Calculated properties

KBiZr2O6 (C2/m), +1.5% biaxial strain in the (010) plane, other dimensions held by DFT (r2SCAN) => energy difference ΔE with respect to the unstrained lattice 5.108 meV per atom, average in-plane stress (tensile positive) 2.909 GPa
alpha-silver antimony sulfide (C2/c), uniaxial [001] strain of +1.5% by DFT (r2SCAN) => longest Ag–X distance (X = first-shell neighbor) 2.640 Å, average transverse strain -0.559 %
antifluorite Mg2Ge (Fm-3m) by DFT-PBE => K0 50 GPa; vs experiment: bulk modulus 54.6 GPa (Voigt average from measured stiffnesses)
WSSe (P-3m1), +1.5% [1-100]/[11-20] shear strain by PBE0@PBE => calculated band-gap energy 1.8 eV; vs experiment: WSSe (P3m1): optical gap 1.89 eV (film, 1 layer, 4 K, reflectance contrast and photoluminescence)